How well do first-principles methods describe francisite-type ErCu3O2(SeO3)2Cl?

Volume
- calculated, r²SCAN+U: 13.71 Å³/atom
- calculated, r2SCAN: 13.66 Å³/atom
- lab: 13.80 Å³/atom (293 K, diffraction)